First-principles data

- Ag2Se (Fm-3m): HSE06 hybrid DFT calculated E<sub>g</sub> 0.00 eV; vs experimental value: Ag2Se (P212121): band gap 0.2 eV (polycrystal)
- In<sub>3</sub>N<sub>4</sub>Sc (Pm, monoclinic): mBJ calculated smallest valence-to-conduction band gap at the same k-point 1.729 eV
- SnGeO4 (Cmmm): HSE06@PBE calculated smallest valence-to-conduction band gap at the same k-point 2.764 eV
- burnt lime, at p = 9 GPa: rigid-ion Morse (force field) (remark: without LO-TO splitting) ω<sub>max</sub>(Γ) 456 cm⁻¹; vs experimental value: CaO (Fm-3m) at ambient pressure: highest zone-centre phonon 295 cm⁻¹ (infrared dielectric response)
- lead metastannate (Amm2, orthorhombic): PET-OMat-S (machine-learned potential) volume 14.4 A^3/atom; vs experimental value: PbSnO3 (Fd-3m): volume 15.39 Å³/atom (diffraction)
- aluminium: PBEsol+D3(BJ) bulk modulus B<sub>0</sub> 92 GPa; vs experimental value: bulk modulus 72 GPa (fcc, isothermal)
- CaVCl5 (C2/c): DFT (PBEsol) D<sub>calc</sub> 2.562 g/cm³, average nearest-neighbor distance 2.386 Å, unit-cell parameter a 10.82 Å, b lattice parameter 7.733 Å, c-axis length 9.097 Å, ∠(a, c) of the conventional cell 114.0 deg
- SrHg2As2 (I4/mmm): DFT (PBEsol) E<sub>f</sub> -0.37 eV/atom
- Br<sub>6</sub>K<sub>5</sub>Rb (C2/m, monoclinic): PBE0 calculated smallest valence-to-conduction band gap at the same k-point 6.382 eV
- Sc2Ga (P63/mmc): r2SCAN meta-GGA D<sub>calc</sub> 4.335 g/cm³, average nearest-neighbor distance 2.869 Å, unit-cell parameter a 4.805 Å, c-axis length 6.117 Å, average nearest-neighbor distance at the 11-coordinate Ga site 3.040 Å
- Au2AgSn2 (P3m1): RPBE volume 24.0 A^3/atom
- Mo3ReS8 (Imm2): DFT (PBEsol) density of states within about 0.4 eV of the Fermi energy 0.240 states/eV per atom
- sudburyite (palladium monoantimonide) (P6<sub>3</sub>/mmc, hexagonal), initial structure: P63/mmc: DFT (PBEsol) density of states within about 0.2 eV of the Fermi energy 0.462 states/eV per atom
- MoS<sub>4</sub>W (P-3m1, trigonal), +1.5% (0001) biaxial strain: revPBE calculated smallest valence-to-conduction band gap at the same k-point 1.362 eV; vs experimental value: unstrained MoS4W (alloy, P63/mmc): smallest direct gap 1.92 eV (80 K, reflectance)
- Sn5C3 (P-43m): DFT (PBEsol) E<sub>f</sub> 0.95 eV/atom
- F<sub>6</sub>NbZr (Fm-3m, cubic), +1% (111) biaxial strain: DFT (PBE) density of states within about 0.2 eV of the Fermi energy 1.090 states/eV per atom, strain energy per atom 0.220 meV/atom, average in-plane stress (σ<sub>xx</sub> + σ<sub>yy</sub>)/2 (tensile > 0) 0.212 GPa
- Al<sub>2</sub>FeLa<sub>3</sub>O<sub>9</sub> (P4/mmm, tetragonal), -1.5% axial strain in the [001] direction: DFT (PBE) density of states within about 0.4 eV of the Fermi energy 0.203 states/eV per atom, strain energy per atom 2.308 meV/atom, uniaxial stress σ (positive in tension) -4.140 GPa
- Co (Fm-3m), no spin: DFT-LDA density of states within about 0.4 eV of the Fermi energy 2.079 states/eV per atom, total energy with respect to the ferromagnetically initialised solution 54.73 meV per Co atom
- CoNi4Si10 (Immm): AM05 density of states within about 0.4 eV of the Fermi energy 0.217 states/eV per atom
- CuLi<sub>2</sub>NaO<sub>2</sub> (I4mm, tetragonal), -1.5% (001) biaxial strain: DFT (PBEsol) strain energy per atom 1.772 meV/atom, average in-plane stress (σ<sub>xx</sub> + σ<sub>yy</sub>)/2 (tensile > 0) -1.388 GPa
- InLi<sub>2</sub>Rh (F-43m, cubic), in the unit cell of Li<sub>2</sub>AgIn: DFT (PBEsol) density of states within about 0.2 eV of the Fermi energy 0.399 states/eV per atom, average Fermi velocity 6.886 10⁵ m/s, direction-averaged Drude plasma frequency 5.579 eV, directionally averaged resistivity–mean free path product 11.67 10⁻¹⁶ Ω m²
- Ba7V2Al11 (P-3m1): DFT (PBE) largest local spin magnetic moment μ<sub>spin</sub> 2.500 μ_B
- Mn<sub>3</sub>O<sub>8</sub>W (C2/m, monoclinic), in the unit cell of CrMn<sub>3</sub>O<sub>8</sub>: DFT (PBE) calculated E<sub>g</sub> 0.00 eV
- ZrTaCSi (R3m): revTPSS volume 14.8 A^3/atom
- rhombohedral Sb (R-3m), -2% biaxial strain in the (0001) plane: PBE+SOC (remark: doubtful) density of states within about 0.2 eV of the Fermi energy 0.153 states/eV per atom
- SSeW, two-dimensional structure, biaxial in-plane strain ε = +0.75%: MS2 strain energy per atom 1.672 meV/atom, mean in-plane 2D stress (positive = tensile) 1.246 N/m
- AsIn<sub>5</sub>P<sub>4</sub> (R3m, rhombohedral): DFT (PBEsol) volume 25.9 A^3/atom
- In2PAs (P-4m2): GFN1-xTB (tight binding) arithmetic mean of the Voigt and Reuss shear moduli 18.72 GPa, VRH Young's modulus 50.87 GPa, elastic constant C<sub>11</sub> 89.43 GPa, elastic constant C<sub>12</sub> 38.70 GPa, elastic constant C<sub>13</sub> 51.49 GPa, elastic constant C<sub>33</sub> 78.49 GPa
- GePb<sub>4</sub>SeTe<sub>4</sub> (R3m, rhombohedral), +0.8% (0001) biaxial strain: DFT (PBEsol) volume 31.1 A^3/atom
- AlGaHgS<sub>4</sub> (P2, monoclinic): DFT (PBEsol) (remark: doubtful) direction-averaged hole mass m<sub>h</sub> (harmonic mean) 0.445 m0
- HgS<sub>2</sub>SeZn<sub>2</sub> (P3m1, trigonal): PET-OMat-S (machine-learned potential) volume 23.5 A^3/atom
- KLaSe<sub>6</sub>Sn<sub>2</sub> (P4/mmm, tetragonal): PET-OMAD-S (machine-learned potential) (remark: without LO-TO splitting) ω<sub>max</sub>(Γ) 182 cm⁻¹